PBE run on C2Fe9Si4 (I-42m) finished: net magnetization = 0.00 μB per atom
PBEsol run on cadmium zinc indium oxide (CdZn2In2O6) (R3m), +0.8% biaxial strain in the (11-20) plane finished: elastic strain energy = 0.803 meV per atom, average in-plane normal stress (+ tensile, − compressive) = 1.361 GPa
r2SCAN run on Cu3Au-type Ir3Pa, +2.4% biaxial strain in the (001) plane, other dimensions held finished: near-Fermi-level density of states (DOS, window half-width ≈ 0.2 eV) = 0.477 states/eV per atom, ⟨vF⟩ = 6.174 10⁵ m/s, elastic strain energy = 35.29 meV per atom, average in-plane normal stress (+ tensile, − compressive) = 13.24 GPa
PBE+D3(BJ) run on InGaSSe (R3m), -1.6% biaxial strain in the (0001) plane finished: elastic strain energy = 4.370 meV per atom, average in-plane normal stress (+ tensile, − compressive) = -1.702 GPa
PBEsol run on CsRbAg2F6 (P4/mmm), P4/mmm order with 33% unlike pairs (remark: doubtful: the cells may differ in a second way, such as a distortion that only some of them made, so their differences needn't come from the stated change) finished: mean atomic volume = 16.6 Å³/atom
PBE run on magnesium copper oxide (Mg3Cu2O5) (I4/mmm) finished: mean atomic volume = 9.7 Å³/atom
PBE run on PtNi3 intermetallic (Pmmm) finished: near-Fermi-level density of states (DOS, window half-width ≈ 0.2 eV) = 1.533 states/eV per atom, spin polarization ratio near the Fermi energy = -69.06 %, maximum spin magnetic moment on a single atom = 0.677 μB
rev-vdW-DF2 run on tin iodide (SnI2) (Pnma) finished: ΔHf = -0.80 eV per atom; vs experiment: SnI2 (C2/m): formation enthalpy = -144 kJ/mol (at 298 K, from heats of solution)
rev-vdW-DF2 run on Cl3I3Rb2Sn2 (Pmmm) finished: mean atomic volume = 42.2 Å³/atom
r2SCAN run on In2AlAs3 (Pm), -2.4% uniaxial strain along [100] finished: hole eff. mass (directional harmonic avg.) = 0.155 mₑ, elastic strain energy = 4.283 meV per atom, uniaxial stress σ (positive in tension) = -2.117 GPa
PBE run on titanium tantalum oxide (TiTaO4) (I-4m2) finished: mean atomic volume = 12.7 Å³/atom
MEAM (force field) run on w-AlN, +2.4% biaxial strain in the (11-20) plane finished: lowest Γ-point phonon frequency excluding acoustic modes (imaginary reported as negative) = 177.7 cm-1
rVV10 run on InAl2P3 (P3m1) finished: ΔHf = 0.12 eV per atom
PBE run on CGe (P-6m2) finished: mean atomic volume = 11.3 Å³/atom
PBEsol run on CuAl2 intermetallic (I4/mmm) finished: ΔHf = -0.09 eV per atom; vs experiment: CuAl2 (θ, I4/mcm): formation enthalpy = -40.2 kJ/mol
MACE-MPA-0 (machine-learned potential) run on strontium mercury chromium sulfide (Sr2HgCrS4) (P4/mmm), +3% shear strain between [001] and [100] finished: elastic strain energy = -1.368 meV per atom, τ = -0.111 GPa